Computed values

| Compound | Space group | Method | Remark | Heat of formation [eV per atom] | lab value |
|---|---|---|---|---|---|
| NiAg2Al5 | Pmm2 | GGA-PBE | doubtful: it includes the strain energy of another functional's geometry | -0.09 | - |
| hexagonal AlAuSe₂ | P6₃/mmc, No. 194 | PBEsol+D3 | - | -0.43 | - |
| InAlSb2 | R3m | WC | - | -0.10 | - |
| L12 Au₃Pd | - | PET-OMat-S (machine-learned potential) | - | -0.10 | Au3Pd (alloy, Fm-3m): formation enthalpy -32 kJ/mol (298 K, direct reaction calorimetry) |
| β-Mn2V2O7 | C2/m | PBE+U | - | -2.32 | - |
| monoclinic SnIn₂Ag₂ | Cm, No. 8 | GGA-PBEsol | - | 0.03 | - |
| tetragonal Al₂CaSi₂ | P4mm, No. 99 | GGA-PBEsol | - | -0.14 | - |
| orthorhombic ZnCd₂Te₃ | Imm2, No. 44 | GGA-PBE | - | -0.46 | - |